DFT results

| formula | space group | case | theory | average volume per atom [Å^3/atom] | observed |
|---|---|---|---|---|---|
| ZnCdSn2O6 | R3 | - | MACE-MPA-0 (machine-learned potential) | 12.7 | - |
| FeCoMnNi | Pmmm | - | DFT-PBEsol | 10.4 | - |
| AlGaP2 | P-4m2 | - | GFN1-xTB (tight binding) | 21.9 | - |
| Pb2HfTiO6 | P4mm | - | DFT-PBE | 14.0 | - |
| Ba3Al2TiO8 | Cm | - | DFT-PBEsol | 14.6 | - |
| Ge3Si3N8 | P-6 | biaxial ε_∥ = +1.2%, (0001) plane | PET-OMAD-S (machine-learned potential) | 11.6 | - |
| trigonal Te | P3121 | +2.4% uniaxial strain along [1-100] | DFT-r2SCAN | 36.6 | unstrained Te (P3121): volume = 33.94 Å³/atom (diffraction) |
| CsCl-type PtAl | - | biaxial ε_∥ = -0.75%, (001) plane | PET-OMAD-S (machine-learned potential) | 14.3 | - |
| rock-salt aluminium arsenide | - | - | PET-OMAD-S (machine-learned potential) | 18.0 | AlAs (F-43m): volume = 22.67 Å³/atom (diffraction) |
| Al4SnO8 | C2/m | biaxial ε_∥ = +0.75%, (001) plane | rigid-ion Morse (force field) | 10.3 | - |
| Zr3SiO8 | P-43m | - | DFT-PBEsol | 10.5 | - |
| BN (boron nitride) | Fmm2 | uniaxial strain ε = +1.2% along [100] | DFT (LDA) | 8.9 | unstrained BN (F-43m): volume = 5.91 Å³/atom (diffraction) |
| Sn4GeSi3 | R3m | biaxial ε_∥ = -1%, (0001) plane | PET-OMat-S (machine-learned potential) | 28.0 | - |
| B1 sodium hydride | - | biaxial ε_∥ = -1.5%, (001) plane | DFT-PBE | 13.4 | unstrained NaH (Fm-3m): volume = 14.53 Å³/atom (diffraction) |
| Bi2FeAlO6 | R3 | biaxial ε_∥ = +1.5%, (0001) plane | MACE-MPA-0 (machine-learned potential) | 12.6 | - |
| K6IrCrF12 | R-3m | at a pressure of 2 GPa | PET-OMat-S+D3(BJ) (machine-learned potential) | 16.8 | - |